PW91 gives a (100)-oriented monoclinic Ga2O3 surface (6.0 Å thick layer) an E_vac − E_VBM of 7.08 eV.
DFT-r2SCAN predicts that a neutral Ti-on-Zr antisite defect in TiZrN2 in R-3m (28-atom supercell) has a near-Fermi-level density of states (DOS, window half-width ≈ 0.4 eV) of 0.400 states/eV per atom.
DFT-PBEsol predicts that a neutral Sc interstitial in YScTa2O8 in P2 (24-atom cell, from the pure elements) has a defect formation energy of 2.40 eV.
rev-vdW-DF2 gives a neutral W vacancy (10-fold site) in W2Mo2STe7 in Pm (24-atom cell, from the pure elements) a defect formation energy of 2.68 eV.
DFT-PBEsol gives GaAlInScO6 in R3 an atomic volume of 10.6 Å3/atom.
DFT-r2SCAN gives Si7Ge in R3 a near-Fermi-level density of states (DOS, window half-width ≈ 0.4 eV) of 0.077 states/eV per atom.
DFT-PBE gives Na4Li2MnBrCl7 in P42/mmc (middle pair) a computed widest band gap in the vicinity of the Fermi level of 2.475 eV and a computed E_LUMO − E_HOMO of 2.475 eV.
DFT-PBE gives Si2GeC in P-4m2 an atomic volume of 15.4 Å3/atom.
DFT-r2SCAN predicts that Al3Cu in Pm-3m has an atomic volume of 14.7 Å3/atom.
DFT-HSE06 gives a sheet of Bi3SbTe6 (remark: doubtful) an E_vac − E_VBM of 5.60 eV.
DFT-r2SCAN predicts that a sheet of HfSe2 in P63/mmc (3 ML) has an E_vac − E_VBM of 6.18 eV.
PET-MAD-S 1.6 (machine-learned potential) gives Bi2Sn6AuPd in P2 an incompressibility of 54 GPa.
LDA+SOC predicts that SnWSe4 in P-6m2 (remark: doubtful: the average over energy may be far from the value at the Fermi level itself, and can even change the other way) has a near-Fermi-level density of states (DOS, window half-width ≈ 0.4 eV) of 0.310 states/eV per atom.
When TiO2 (rutile, P42/mnm) is measured, the mean surface energy is 2.2 J/m² (calorimetry). PET-MAD-S 1.6 (machine-learned potential) gives the (010) surface of TiO2 in Pnma (3.7 Å film) a surface energy of 0.49 J m-2.
Experimentally, C (graphene, P63/mmc) has a work function of 4.6 eV (monolayer). r2SCAN+rVV10 gives a sheet of C in R-3m (3 layers) an E_vac − EF of 4.36 eV.
RPBE predicts that cubic CaRbCl3 has a conduction-band effective mass of 0.61 mₑ.
DFT-PBEsol predicts that a Si dopant on a Ga site (site 3 of 3) in Ga3InP4 in R3m (+3% biaxial strain in the (0001) plane (cubic {111}), 1 in 12 substituted) has an energy of substitution of 1.07 eV.
DFT (LDA) gives a neutral Ge vacancy defect in Mg2GeHfO6 in R3 (vs. pure elements, 40 atoms/cell) (remark: doubtful: it includes the strain energy of another functional's geometry) a defect formation energy of 11.58 eV.
DFT (LDA) gives a N dopant on a S site (site 2 of 3) in TiS3 in P21/m (substitution level 1/24) (remark: doubtful: it includes the strain energy of another functional's geometry) an energy of substitution of 2.42 eV.
DFT-PBE predicts that a Ge dopant on a Sb site in ilmenite KSbO3 (substitution level 1/8) has a lattice constant a of 5.462 Å, a c-axis length of 18.50 Å, a mean dopant-site bond length (CN = 6) of 1.945 Å and a relative variation of the volume per atom of -1.137 %.
DFT-PBEsol gives the (001) surface of HfTi4N5 in I4/m (4.3 Å film) a near-Fermi-level density of states (DOS, window half-width ≈ 0.2 eV) of 0.411 states/eV per atom.
DFT-r2SCAN gives HgCd2Se2S in P3m1 a G_Hill of 15.13 GPa, a Hill Young's modulus EH of 41.49 GPa, an elastic stiffness c11 of 78.97 GPa, an elastic stiffness c12 of 43.24 GPa, an elastic stiffness c13 of 38.53 GPa and an elastic stiffness c33 of 84.59 GPa.
DFT-PBEsol predicts that a (110)-oriented rock-salt MgSe surface (9.7 Å thick layer) has an electron affinity χ of 4.32 eV.
PET-OMAD-S (machine-learned potential) predicts that GaCd3Pt2 in Pn-3m has an atomic volume of 20.4 Å3/atom.